Calculations on Y4Cu2ZnGa (R-3m) with DFT-PBEsol yield an elastic constant C33 of 121.1 GPa, an elastic constant C44 of 29.82 GPa, a Poisson's ratio (Hill average) of 0.308, a longitudinal speed of sound in a polycrystal of 4.374 km/s, a transverse speed of sound in a polycrystal of 2.303 km/s and an elastic Debye temperature of 277.4 K.
With hybrid DFT (HSE06), we obtain for Ca₂SbH (P4/nmm) an elastic constant C33 of 118.8 GPa, an elastic constant C44 of 25.37 GPa, a Poisson's ratio (Hill average) of 0.203, a longitudinal speed of sound in a polycrystal of 4.900 km/s, a transverse speed of sound in a polycrystal of 2.990 km/s and an elastic Debye temperature of 345.9 K.
Calculations on ZrScZn₄ (P6₃mc) (using the ScAgZn₄ cell parameters) with DFT-PBEsol yield an elastic constant C33 of 182.9 GPa, an elastic constant C44 of 64.24 GPa, a Poisson's ratio (Hill average) of 0.284, a longitudinal speed of sound in a polycrystal of 5.431 km/s, a transverse speed of sound in a polycrystal of 2.983 km/s and an elastic Debye temperature of 397.8 K.
Calculations on Ir₂Te (P6₃/mmc) with DFT (r2SCAN) yield an elastic constant C33 of 279.1 GPa, an elastic constant C44 of 73.35 GPa, a Poisson's ratio (Hill average) of 0.359, a longitudinal speed of sound in a polycrystal of 4.298 km/s, a transverse speed of sound in a polycrystal of 2.014 km/s and an elastic Debye temperature of 254.7 K.
With DFT (r2SCAN), we obtain for FeS (P6₃/mmc) an elastic constant C33 of 342.6 GPa, an elastic constant C44 of 99.48 GPa, a Poisson's ratio (Hill average) of 0.255, a longitudinal speed of sound in a polycrystal of 7.117 km/s, a transverse speed of sound in a polycrystal of 4.082 km/s and an elastic Debye temperature of 586.1 K. In experiments on FeS (P4/nmm), the Debye temperature is 253.7 K (single crystal, calorimetric, T^3 term of heat capacity).
With HISS, we obtain for hexagonal WC (P-6m2) an elastic constant C33 of 1151 GPa, an elastic constant C44 of 364.1 GPa, a Poisson's ratio (Hill average) of 0.195, a longitudinal speed of sound in a polycrystal of 7.553 km/s, a transverse speed of sound in a polycrystal of 4.649 km/s and an elastic Debye temperature of 705.0 K. In the lab, it shows a C33 of 972 GPa (single crystal, ultrasonic pulse-echo), a C44 of 328 GPa (single crystal), a Poisson's ratio of 0.22 (298 K), a longitudinal speed of sound of 6655 m/s, a transverse speed of sound of 4.3 km/s (ceramic, hot-pressed, 2.8 wt% W2C, about 1% porosity) and a Debye temperature of 621 K (calorimetric, per gram-atom of alloy, low-temperature heat capacity).
Calculations on V₄AlSn (I422) (using the Ta₄AlSn cell parameters) with DFT (r2SCAN) yield an elastic constant C33 of 190.6 GPa, an elastic constant C44 of 47.05 GPa, a Poisson's ratio (Hill average) of 0.234, a longitudinal speed of sound in a polycrystal of 4.508 km/s, a transverse speed of sound in a polycrystal of 2.656 km/s and an elastic Debye temperature of 333.0 K.
Calculations on Rb2Ge2PAs (P3m1) with DFT-PBEsol yield an elastic constant C33 of 62.39 GPa, an elastic constant C44 of 22.01 GPa, a Poisson's ratio (Hill average) of 0.236, a longitudinal speed of sound in a polycrystal of 3.928 km/s, a transverse speed of sound in a polycrystal of 2.310 km/s and an elastic Debye temperature of 253.1 K.
Calculations on LuNiC₂ (P4/nmm) with DFT-PBEsol yield an elastic constant C33 of 410.1 GPa, an elastic constant C44 of 82.57 GPa, a Poisson's ratio (Hill average) of 0.270, a longitudinal speed of sound in a polycrystal of 5.797 km/s, a transverse speed of sound in a polycrystal of 3.252 km/s and an elastic Debye temperature of 489.9 K. In experiments on LuNiC2 (monoclinic CDW superstructure, Cm), the Debye temperature is 500 K (single crystal, calorimetric, low temperature specific heat).
With DFT (r2SCAN), we obtain for AlBP₂ (R3m) (using the AlBAs₂ cell parameters) an elastic constant C33 of 190.2 GPa, an elastic constant C44 of 59.11 GPa, a Poisson's ratio (Hill average) of 0.130, a longitudinal speed of sound in a polycrystal of 7.959 km/s, a transverse speed of sound in a polycrystal of 5.192 km/s and an elastic Debye temperature of 644.0 K.
With hybrid DFT (HSE06), we obtain for Mg2SiTe4 (I-42m) an elastic constant C33 of 29.10 GPa, an elastic constant C44 of 16.68 GPa, a Poisson's ratio (Hill average) of 0.310, a longitudinal speed of sound in a polycrystal of 3.076 km/s, a transverse speed of sound in a polycrystal of 1.615 km/s and an elastic Debye temperature of 165.0 K.
Calculations on AgAlSe₂ (P4₂/m) with AM05 yield an elastic constant C33 of 44.02 GPa, an elastic constant C44 of 1.38 GPa, a Poisson's ratio (Hill average) of 0.302, a longitudinal speed of sound in a polycrystal of 1.904 km/s, a transverse speed of sound in a polycrystal of 1.013 km/s and an elastic Debye temperature of 109.1 K.
With DFT-PBEsol, we obtain for Hf2CSe (P63/mmc) an elastic constant C33 of 334.8 GPa, an elastic constant C44 of 149.6 GPa, a Poisson's ratio (Hill average) of 0.214, a longitudinal speed of sound in a polycrystal of 5.345 km/s, a transverse speed of sound in a polycrystal of 3.224 km/s and an elastic Debye temperature of 426.5 K.
With rev-vdW-DF2, we obtain for ZrOI2 (R3m) an elastic constant C33 of 38.88 GPa, an elastic constant C44 of 7.78 GPa and a Poisson's ratio (Hill average) of 0.301.
Calculations on Sc₂Ir₃PdSi₄ (P4̄m2) (using the La₂Ir₃PdSi₄ cell parameters) with DFT (r2SCAN) yield an elastic constant C33 of 169.8 GPa, an elastic constant C44 of 27.87 GPa, a Poisson's ratio (Hill average) of 0.374, a longitudinal speed of sound in a polycrystal of 4.045 km/s, a transverse speed of sound in a polycrystal of 1.816 km/s and an elastic Debye temperature of 233.5 K.
Calculations on YTi₃N₄ (P6₃/mmc) with HSE12s yield an elastic constant C33 of 542.4 GPa, an elastic constant C44 of 196.0 GPa, a Poisson's ratio (Hill average) of 0.221, a longitudinal speed of sound in a polycrystal of 9.523 km/s, a transverse speed of sound in a polycrystal of 5.700 km/s and an elastic Debye temperature of 864.5 K.
Calculations on Sr₂HFBr₂ (P4̄m2) with DFT-PBEsol yield an elastic constant C33 of 47.56 GPa, an elastic constant C44 of 27.30 GPa, a Poisson's ratio (Hill average) of 0.267, a longitudinal speed of sound in a polycrystal of 3.943 km/s, a transverse speed of sound in a polycrystal of 2.222 km/s and an elastic Debye temperature of 266.8 K.
Calculations on Ta₂SiSeTe (P3m1) with r2SCAN+D3(BJ) yield an elastic constant C33 of 69.87 GPa, an elastic constant C44 of 18.95 GPa and a Poisson's ratio (Hill average) of 0.246.
Calculations on ZnWN₂ (P6₃/mmc) with DFT-PBEsol yield an elastic constant C33 of 486.1 GPa, an elastic constant C44 of 58.34 GPa, a Poisson's ratio (Hill average) of 0.319, a longitudinal speed of sound in a polycrystal of 6.124 km/s, a transverse speed of sound in a polycrystal of 3.158 km/s and an elastic Debye temperature of 493.0 K.
With DFT-PBEsol, we obtain for Sc₄AlC₂Pb (P6̄m2) an elastic constant C33 of 184.3 GPa, an elastic constant C44 of 52.10 GPa, a Poisson's ratio (Hill average) of 0.227, a longitudinal speed of sound in a polycrystal of 5.887 km/s, a transverse speed of sound in a polycrystal of 3.498 km/s and an elastic Debye temperature of 441.9 K.
Calculations on TaV₂Mo₃ (I4/mmm) with DFT-PBEsol yield an elastic constant C33 of 404.6 GPa, an elastic constant C44 of 55.11 GPa, a Poisson's ratio (Hill average) of 0.357, a longitudinal speed of sound in a polycrystal of 5.680 km/s, a transverse speed of sound in a polycrystal of 2.677 km/s and an elastic Debye temperature of 365.2 K.
With DFT-PBEsol, we obtain for PtNi₂Si₄ (R3̄m) an elastic constant C33 of 389.4 GPa, an elastic constant C44 of 86.08 GPa, a Poisson's ratio (Hill average) of 0.328, a longitudinal speed of sound in a polycrystal of 6.057 km/s, a transverse speed of sound in a polycrystal of 3.064 km/s and an elastic Debye temperature of 429.5 K.
With DFT-PBEsol, we obtain for TiAgGe2 (P4/nmm) (on the lattice of HfAgGe2) an elastic constant C33 of 124.6 GPa, an elastic constant C44 of 49.59 GPa, a Poisson's ratio (Hill average) of 0.268, a longitudinal speed of sound in a polycrystal of 4.535 km/s, a transverse speed of sound in a polycrystal of 2.554 km/s and an elastic Debye temperature of 327.1 K.
Calculations on BaZnBiSb (I4/mmm) with DFT (r2SCAN) yield an elastic constant C33 of 51.08 GPa, an elastic constant C44 of 21.57 GPa, a Poisson's ratio (Hill average) of 0.256, a longitudinal speed of sound in a polycrystal of 3.132 km/s, a transverse speed of sound in a polycrystal of 1.793 km/s and an elastic Debye temperature of 187.9 K.